compound	space group	case	method	remark	result	measured
Cd2ZnSeTe2	Cm	-	GGA-PBEsol	doubtful	ε(0) 11.9	-
Heusler Co2MnGa	Fm-3m	+4.5% uniaxial strain along [111], other dimensions held	WC	-	net magnetization 1.03 Bohr magnetons per atom	unstrained Co2MnGa (L21 full Heusler (Cu2MnAl type), Fm-3m): saturation moment per atom 1.012 μB (magnetometry)